Simulation summary

Q: What does DFT-LDA give for TiMnPd2Sb2 (space group R3m, #160)?
A: The D(E) averaged from about 0.4 eV below to about 0.4 eV above EF is 0.375 states/eV per atom, the degree of spin polarisation around EF is 27.24 % and the highest spin magnetic moment among all atomic sites is 3.909 μB.

Task: estimate the DFT (PBE) result for ordered Zr0.75Ti0.25O2 (space group I-42m, #121) (remark: doubtful: it includes the strain energy of another functional's geometry).
Answer: energy relative to the composition-weighted average of ZrO2 and TiO2 in their P42/nmc forms -30.43 meV atom⁻¹

Q: What does DFT (PBE) give for Al-site Ti (site 3 of 4) in InGaAl4N6 (space group P3m1, #156) (1 of 16 replaced)?
A: The lattice constant a is 3.222 angstrom, the cell length c is 15.76 angstrom, the average distance from the impurity site to the 4 nearest atoms is 1.989 angstrom and the change in average atomic volume is 1.044 %.

Task: estimate the r2SCAN meta-GGA result for the Ti4VCN4 (001) surface (space group Immm, #71) (t_film = 22.3 Å) (remark: doubtful: it includes the strain energy of another functional's geometry).
Answer: surface energy γ 3.02 J/m²

Q: What does optB88-vdW give for a sheet of NbSnPtSe2S4 (remark: doubtful)?
A: The D(E) averaged from about 0.4 eV below to about 0.4 eV above EF is 0.406 states/eV per atom.

Q: What does HSE06 hybrid DFT give for an ultrathin sheet of CuI (space group P3m1, #156) (2L)?
A: The theoretical band gap is 3.08 eV.
As measured, bulk CuI (γ, F-43m) has a band gap of 3.1 eV (direct).

Q: What does GLLB-SC give for B1 CaSe?
A: The theoretical direct gap Eg,dir is 5.047 eV.
Experiment gives it a smallest direct gap of 4.9 eV (NaCl type, single crystal, 2 K, direct gap at X point).

Q: What does AM05 give for Hf6CN5 (space group C2/m, #12)?
A: The theoretical band gap is 0.00 eV.

Q: What does vdW-DF give for an ultrathin sheet of PbSi3C3Sn (remark: doubtful)?
A: The E_vac − EF is 4.49 eV.

Task: estimate the SevenNet-l3i5+D3(BJ) (machine-learned potential) result for PtF4 (space group Fdd2, #43).
Answer: E_form -1.22 eV/atom
When PtF4 (Fdd2) is measured, the formation enthalpy is -681.2 kJ/mol (at 298 K, by solution calorimetry).

Task: estimate the DFT (PBE) result for the TiNbCN (11-20) surface (space group R3m, #160) (t_film = 9.3 Å) (remark: doubtful).
Answer: D(E) averaged from about 0.2 eV below to about 0.2 eV above EF 0.338 states/eV per atom

Q: What does HSE06 hybrid DFT give for ZnSiN2 (space group P3m1, #156)?
A: The theoretical largest energy gap near the Fermi level is 1.874 eV and the theoretical occupied-unoccupied gap is 1.874 eV.